Calculated properties

| formula | symmetry | case | measured | functional | remark | result |
|---|---|---|---|---|---|---|
| Be4TeSe3 | P-43m | - | - | PET-MAD-S 1.6+D3(BJ) (machine-learned potential) | - | V/N 18.2 Å³ per atom |
| SnSSe | I4$_{1}$md, No. 109 | (110) face, 10.6 Å thick film | SnSSe (alloy, P-3m1): band gap = 1.59 eV (nanostructure, diffuse reflectance) | PBEsol | - | calculated bandgap 0.52 eV |
| Ta3NbAs4P4 | Cm | - | - | PET-MAD-S 1.6 (machine-learned potential) | - | formation energy from the elements -0.63 eV atom⁻¹ |
| Ti$_{2}$Al$_{5}$ | R$\bar{3}$m, No. 166 | point defect $\mathrm{Si_{Al}}$ (site 1 of 3), x_Si = 20% | - | PW91 | - | DOS near E$_{F}$ (about ±0.4 eV) 0.674 states/eV per atom |
| ordered Cd$_{0.5}$Hg$_{0.5}$S$_{0.5}$Se$_{0.5}$ | P3m1, No. 156 | - | - | HSE06 | - | calculated bandgap 0.90 eV |
| ordered MgSn$_{0.5}$Si$_{0.5}$N$_{2}$ | I$\bar{4}$, No. 82 | - | - | HSE06@PBE | - | calculated min. direct gap 3.514 eV |
| ordered Ba$_{0.1}$Sr$_{0.1}$Ca$_{0.8}$ | P4/m, No. 83 | - | - | PBEsol | - | B$_{0}$ 16 GPa |
| PdNiGe | P3m1 | (11-20) surface, 4.1 Å film | - | PBE | - | ⟨d$_{NN}$⟩ 2.448 Å; slab thickness between the outermost nuclei 2.727 Å; minimum distance between any two atoms 2.393 Å |
| TaTe$_{2}$ (tantalum(IV) telluride) | P6$_{3}$/mmc, No. 194 | two-dimensional crystal, N = 2 layers | bulk TaTe2 (C2/m): band gap = 0 eV (metallic, no gap) | PBE | - | calculated bandgap 0.00 eV |
| GaAl$_{2}$N$_{3}$ | P6$_{3}$mc, No. 186 | neutral point defect $\mathrm{Va_{N}}$ (next to 1 Al and 3 Ga), 48-atom simulation cell | - | AM05 | doubtful | net spin magnetic moment per cell 0.118 μB; max. atomic spin moment m$_{s}$ 0.024 μB |
| Li$_{5}$AgCl$_{6}$ | C2/m, No. 12 | neutral point defect $\mathrm{Ag_{i}}$, 24-atom simulation cell | - | PBE | - | calculated max. energy gap near E$_{F}$ 2.886 eV; calculated energy separation between the highest filled and lowest empty states 0.000 eV |
| cubic aluminium nitride | F$\bar{4}$3m, No. 216 | (110) face, 12.4 Å thick film | AlN (phase not stated): electron affinity = 1.9 eV (clean surface, approximate) | PBE | - | CBM depth below vacuum 2.98 eV |
| CuGaS2 | Cm | P substituting for S (next to 3 Cu and 1 Ga), under -1% of biaxial strain in the (10-10) plane, 1 in 16 | - | LDA | - | DOS near E$_{F}$ (about ±0.4 eV) 0.204 states/eV per atom |
| ordered InP$_{0.5}$As$_{0.5}$ | P3m1, No. 156 | (11$\bar{2}$0) face, 6.3 Å thick film | - | BLYP | - | ionisation energy 5.07 eV |
| TiSn$_{2}$Si$_{3}$O$_{12}$ | P2, No. 3 | - | - | r²SCAN+rVV10 | - | m$_{e}$* 0.78 mₑ |
| NiAs-type zirconium monotelluride | - | (11$\bar{2}$0) face, 3.7 Å thick film | - | PBE | - | ⟨d$_{NN}$⟩ 2.934 Å; slab thickness between the outermost nuclei 2.884 Å; minimum distance between any two atoms 2.934 Å |
| Sn3SSe5 | Cm | sheet, 4 layers | - | r²SCAN+D3(BJ) | - | orientationally averaged effective hole mass (harmonic average) 0.412 mₑ |
| ordered AlP$_{0.5}$As$_{0.5}$ | R3m, No. 160 | point defect $\mathrm{Ge_{Al}}$ (next to 1 As and 3 P), -1.2% biaxial strain in the (0001) plane (cubic {111}), 1 in 14 substituted | - | PBEsol | - | lattice parameter along the a axis 3.894 Å; c-axis length 19.52 Å; average distance from the impurity site to the 4 nearest atoms 2.431 Å; ΔV$_{atom}$/V$_{atom}$ 0.366 % |
| YPtBi (yttrium platinum bismuth) | F$\bar{4}$3m, No. 216 | neutral point defect $\mathrm{Bi_{i}}$, supercell size: 24 atoms, reference: pure elements | - | PBE | doubtful: it includes the strain energy of another functional's geometry | ΔE$_{f}$ 3.96 eV |
| ferroelectric sodium nitrite | - | (010) face, 10.8 Å thick film | - | BLYP | - | ionisation energy 5.91 eV |
| 4H-SiC | P63mc | - | formation enthalpy = -66.6 kJ/mol (4H) | SevenNet-0 (machine-learned potential) | - | formation energy from the elements -0.28 eV atom⁻¹ |
| Li8Ag4Bi3Sb | P-43m | - | - | MACE-MPA-0 (machine-learned potential) | doubtful: the cell and its end members may not have kept one structure | ΔE$_{mix}$ vs. F$\bar{4}$3m Li$_{2}$AgBi and F$\bar{4}$3m Li$_{2}$AgSb 2.332 meV/atom |
| CsRb$_{3}$IrCuC$_{4}$ | P3m1, No. 156 | (11$\bar{2}$0) face, 5.5 Å thick film | - | PBEsol | - | CBM depth below vacuum 0.73 eV |
| CrB-type strontium monosilicide | - | (001) face, 6.1 Å thick film | - | PBE | - | γ$_{surf}$ 0.71 J/m² |